Calculated properties

Q: What does DFT-PBEsol give for Ag (R-3m)?
A: The atomic volume is 16.7 Å^3/atom.
In experiments on Ag (Fm-3m), the volume is 17.05 Å³/atom (293 K, diffraction).